Computed values

According to DFT (PBEsol), Cd₃Se₄Zn (Pmc2₁) has a calculated band gap of 0.66 eV. At the DFT (PBE) level, CoWP (Pnma) (-2.4% biaxial strain in the (001) plane) shows a lattice constant a of 5.651 Å, a lattice constant b of 3.668 Å, a lattice constant c of 6.900 Å, a density of 12.71 g/cm³, a mean distance to the nearest neighbour of 2.239 Å and a shortest distance from Co to its first shell of neighbours of 2.155 Å. According to SevenNet-0 (machine-learned potential), Al₃CoNi₃Pt (Pm) (remark: without LO-TO splitting) has a highest zone-center phonon frequency of 330 cm-1. According to vdW-DF-cx, Ge₅Si₃Sn₂ (Imm2) has a formation energy of 0.06 eV/atom. At the rev-vdW-DF2 level, Pt₅S₇Se₃ (P3m1) (under uniaxial strain of +1.6% in the [11̄00] direction) shows a mean transverse strain of -0.772 %. At the TPSS level, rock-salt ZrSe (Fm-3m) shows a density of states within about 0.2 eV of the Fermi level of 0.780 states/eV per atom and a mean Fermi velocity of 6.657 10⁵ m/s. According to DFT (r2SCAN), TaP (I41md) has a density of 11.17 g/cm³, a mean distance to the nearest neighbour of 2.526 Å, a lattice constant a of 3.323 Å, a lattice constant c of 11.41 Å and a shortest distance from Ta to another atom of 2.526 Å. Experiment gives it a density of 11.15 g/cm³ (tetragonal) and a = 3.32, c = 11.34 Å (body-centred tetragonal, non-centrosymmetric, single crystal, 300 K, x-ray diffraction). At the SevenNet-l3i5 (machine-learned potential) level, CHfMoSi (R3m) shows a bulk modulus of 185 GPa. According to GW (G0W0@PBE), HfTiO4 (I41md) (+1.5% biaxial strain in the (001) plane) has a calculated smallest direct gap of 4.077 eV. At the DFT (PBEsol) level, rock-salt BaSe (Fm-3m) shows a calculated band gap of 1.84 eV. Experimentally, BaSe (Fm-3m) has a band gap of 3.7 eV. According to DFT (r2SCAN), RuBiO3 (Pm-3m) has a formation energy of -0.80 eV/atom. According to DFT (r2SCAN), cubic rhenium trioxide has a lowest optical phonon at the zone centre (negative if imaginary) of 340.6 cm⁻¹. At the BLYP level, L12 Fe3Pd (Pm-3m) shows a density of states within about 0.2 eV of the Fermi level of 1.226 states/eV per atom, a mean Fermi velocity of 2.912 10⁵ m/s, a spin polarisation near the Fermi level of -76.93 % and a largest spin moment on one atom of 2.810 μB. According to MACE-MPA-0+D3(BJ) (machine-learned potential), GeHf2O6 (C2) (remark: without LO-TO splitting) has a highest zone-center phonon frequency of 860 cm-1. At the DFT (PBEsol) level, AsHg₃ISe₄ (P6₃mc) (remark: doubtful: the k-points may have missed a band edge, or a crossing of bands) shows a mean electron effective mass of 0.17 m_e. At the RPBE level, HfPtRuSi₂ (I4̄m2) shows a density of states within about 0.2 eV of the Fermi level of 0.351 states/eV per atom. According to SevenNet-l3i5 (machine-learned potential), zinc metagermanate (Cm) has a formation energy of -1.42 eV/atom. According to DFT (PBE), Co₅Ir (Amm2) (under biaxial strain of +2% in the (100) plane) has a longest distance from Co to its first shell of neighbours of 2.704 Å and a strain normal to the (100) plane of -1.345 %. According to DFT (PBEsol), carbon dioxide (P6₂22) (under an applied pressure of 12 GPa) (remark: doubtful) has a hole mass (harmonic mean over directions) of 1.515 m_e. According to AM05, Fe₂GeS₂Se (Pc) (under uniaxial strain of -0.8% in the [001] direction) has a mean electron effective mass of 1.12 m_e. According to DFT-LDA, HfO₄Zr (Pmmn) (in the unit cell of ZrTiO₄) has a hole mass (harmonic mean over directions) of 0.993 m_e. According to MACE-MPA-0 (machine-learned potential), Co₃Mn₃S₈ (R3̄m) (under biaxial strain of +1.2% in the (0001) plane) has a volume of 15.6 Å³/atom. According to DFT (PBE), NiRu (P4/mmm) has a density of states within about 0.2 eV of the Fermi level of 1.395 states/eV per atom and a mean Fermi velocity of 3.719 10⁵ m/s. According to MACE-MPA-0 (machine-learned potential), K2NiF4-type dicalcium silicate has a volume of 10.9 Å³/atom. In the lab, Ca2SiO4 (P21/c) shows a volume of 12.37 Å³/atom (diffraction). According to DFT (r2SCAN), Hf₂N₄Si (Fd3̄m) (under biaxial strain of +2% in the (111) plane) has an energy relative to the unstrained cell of 14.52 meV/atom and a mean in-plane stress, positive in tension of 10.09 GPa. According to PET-OMat-S+D3(BJ) (machine-learned potential), Al₂GaP₃ (Cm) has a volume of 20.2 Å³/atom. At the DFT-LDA level, CoFeNiPt (Pmmm) shows a net magnetic moment of 1.34 μB/atom. Measurements on Fe0.25Co0.25Ni0.25Pt0.25 (alloy, Fm-3m) find a saturation moment per atom of 1.464 μB (magnetization isotherm at 50 K). At the DFT (r2SCAN) level, BInN₂ (Cm) (under uniaxial strain of +2% in the [010] direction) shows a lattice constant a of 12.93 Å, a lattice constant b of 2.832 Å, a lattice constant c of 5.301 Å, a density of 5.553 g/cm³, a mean distance to the nearest neighbour of 1.654 Å and a shortest distance from N to its first shell of neighbours of 1.468 Å. At the DFT (PBE) level, Ni₃P₈Ti₄ (P4̄m2) shows a volume of 13.7 Å³/atom. According to BLYP+D3(BJ), anti-La2O3-type Mg₃Sb₂ has a formation energy of -0.44 eV/atom. Experiment gives Mg3Sb2 (P-3m1) a formation enthalpy of -313 kJ/mol, or -0.649 eV/atom (trigonal, 298 K). At the DFT (r2SCAN) level, CsO₄SiV (P6₃) shows a net magnetic moment of 0.29 μB/atom. At the rigid-ion Morse (force field) level, tetragonal SrZrO3 (I4/mcm) (-2.4% biaxial strain in the (001) plane) shows a volume of 13.6 Å³/atom. As measured, unstrained SrZrO3 (Pnma) has a volume of 13.79 Å³/atom (diffraction).